IrPt4Ag3 [P3m1], +1% biaxial strain in the (0001) plane / r²SCAN / theoretical band gap 0.0 eV
β-trilithium tantalate [No. 15], +2% uniaxial strain along [001] / GGA-PBEsol / theoretical band gap 4.5 eV; vs lab value: unstrained Li3TaO4 (C2/c): smallest direct gap = 4.85 eV (diffuse reflectance)
Na2MgGeS4 [No. 121] / DSH / theoretical band gap 4.4 eV
La5Cd2Sn [I4/mcm], -2.4% biaxial strain in the (001) plane / r2SCAN+D3(BJ)-ATM+SOC / theoretical band gap 0.0 eV